First-principles data

crystal  symmetry  system  functional  remark  result  experimental value
HfTiN2  I41/amd  -  PET-OMat-S (machine-learned potential)  -  softest optical mode frequency at q = 0 (negative if unstable) 108.9 cm^-1  -
Sc4HfN5(010) surface  Immm, #71  thickness t = 8.9 Å  HSE06 hybrid DFT  doubtful: it includes the strain energy of another functional's geometry  surface energy 1.43 J/m^2  -
Sc2VNi9  P4/mmm, #123  W dopant on a vanadium site, 1/4 substitution  DFT (PBEsol)  -  average DOS within approximately ±0.4 eV of the Fermi level 0.634 states/eV per atom  -
HfIrCuAl  F-43m, #216  Zr dopant on a Hf site, 1/8 substitution  BLYP  doubtful: it includes the strain energy of another functional's geometry  substitutional energy 0.04 eV  -
Na2Li2CaBi2  R-3m, #166  La dopant on a Ca site, dopant: La, 25%  HSE06 hybrid DFT  -  calculated widest gap in the density of states around E_F 0.829 eV; calculated HOMO-LUMO energy gap ΔE_HL 0.000 eV  -
Li2SrGeS4(100) surface  I-42m, #121  thickness t = 16.3 Å  PET-OMAD-S (machine-learned potential)  -  surface energy 0.43 J/m^2  -
Ag2PtF6  R-3, #148  Zn dopant on an Ag site, 1/8 substitution  DD-r²SCANH  -  calculated widest gap in the density of states around E_F 2.809 eV; total magnetic moment per cell 1 μ_B; largest atomic spin magnetic moment 0.254 μ_B  -
Ni2HfSi(001) surface  Pmma, #51  thickness t = 6.0 Å  r2SCAN meta-GGA  -  ⟨d_NN⟩ 2.392 Å; distance between the top and bottom atomic planes of the slab 4.191 Å; shortest interatomic distance d_min 2.306 Å  -
CaPtZn2  R3m  (11-20) surface, 8.7 Å film  r2SCAN meta-GGA  -  surface energy 1.03 J/m^2  -
C14 Laves phase ScRe2  -  -  HSE06 hybrid DFT  -  calculated energy gap 0.00 eV  band gap = 0 eV (MgZn2 type, a metal, no gap)
CoPd  R-3m, #166  -  GAM  -  average DOS within approximately ±0.2 eV of the Fermi level 0.989 states/eV per atom; Fermi velocity averaged over the Fermi surface 3.233 10⁵ m/s; spin polarisation near the Fermi level -69.90 %; largest atomic spin magnetic moment 1.941 μ_B  CoPd (alloy, Fm-3m): ordered moment = 2 μB (for Co, neutron diffuse scattering)
Zr3Al2  P42/mnm  (100) surface, 15.2 Å film  DFT (PBEsol)  -  work function φ 3.66 eV  -
RbSbTe2  R-3m, #166  As dopant on a Te site, 1/14 substitution  HSE06 hybrid DFT  -  calculated widest gap in the density of states around E_F 1.111 eV; calculated HOMO-LUMO energy gap ΔE_HL 0.000 eV  -
Ag2Se  Pnma  (010) surface, 4.8 Å film  DFT (PBEsol)  -  calculated energy gap 1.93 eV  bulk Ag2Se (P212121): band gap = 0.15 eV
ScHCl  R-3m  neutral H vacancy, 24-atom cell, from the pure elements  rVV10  -  formation enthalpy 0.99 eV  -
Pd8AuSn2(001) surface  Immm, #71  thickness t = 6.0 Å  r2SCAN meta-GGA  -  work function φ 4.92 eV  -